Computed values

## SrCu2Ga3 (P6/mmm)
r²SCAN+rVV10 results
mean surface energy of the equilibrium morphology: 1.166 J m-2
surface area fraction of the dominant form on the equilibrium crystal shape: 38 %
particle flatness (Wulff model): 1
elongation of the Wulff shape: 1.32
particle sphericity from the Wulff construction: 0.95
formation energy of a 5-nanometer particle: -0.178 eV atom⁻¹

## Cr3Al (Pm-3n, cubic)
r²SCAN results
total magnetic moment per atom: 0.0 μB/atom

## HfZnAl2 (P4/mmm, tetragonal)
r²SCAN results
volume: 16 Å³ per atom

## MgScAlO4 (C2/m)
r²SCAN+rVV10 results
density ρ: 3.57 g/cm³
signed distance to the hull of all other phases (positive above): 37 meV per atom
cohesive energy (E_coh): 6.47 eV atom⁻¹

## WFeB (Pnma, orthorhombic), (2 1 0) surface
r²SCAN results
remark: on (210), nearest to W
r²SCAN barrier height Eb for dissociative chemisorption of gaseous H2: 0.06 eV

## MnAl7W8O32 (Cm, monoclinic)
r²SCAN+U results
largest atom-resolved magnetic moment: 3.45 μB
volume magnetization μ0M: 0.00 T
ferromagnetic stabilization energy relative to the lowest competing magnetic order: -25 meV per magnetic atom

## Zr3SiO8 (I-42m, tetragonal)
HSE06 results
theoretical Eg^dir: 5.86 eV
theoretical band gap with SOC: 5.65 eV

## NiGaAlO4 (Imma, orthorhombic), (0 0 1) surface
r²SCAN results
E_surf: 1.8 J m-2

## Y3Ga5O12 (Ia-3d)
r²SCAN results
ΔEf: -2.8 eV atom⁻¹

## Gd3Al5O12 (Ia-3d)
BEEF-vdW results
density ρ: 5.78 g/cm³
signed distance to the hull of all other phases (positive above): -34 meV per atom
observed: density = 5.95 g/cm³ (garnet)

## KAlTe2 (I4/mcm, tetragonal)
DD-RSH-CAM results
theoretical fundamental gap at the DD-RSH-CAM level: 2.98 eV

## LiGeTaO5 (C2/c, monoclinic)
HSE06 (on a learned potential's structures, which DFT didn't relax again where its forces were small, with any size correction from that potential's own relaxations, and in HSE06's lattice) results
HSE06 migration barrier of interstitial Cu along the lowest-energy path: 0.351 eV

## La18Ni12O41 (Cm, monoclinic), interstitial C atom
r²SCAN+U results
remark: may include the filling of a band
C binding energy (one added atom): -1.54 eV

## Sc5C (C2/m, monoclinic), (1 0 1) surface
r²SCAN results
workfunction: 3.0 eV

## Cu2InAlSeS3 (P1, triclinic), substitutional Ni impurity at the Al site
r²SCAN, against HSE06's band edges results
donor transition level below the conduction band minimum: 1.66 eV
acceptor level above the VBM: 1.07 eV
deepest defect energy level (above the VBM or below the CBM, whichever is closer): 0.80 eV

## GdNbO4 (C2/c)
HSE06 results
theoretical electronic band gap: 5.2 eV
observed: optical gap = 4.93 eV (from a fit that allows for excitons, at an unstated temperature, by diffuse reflectance, on a powder)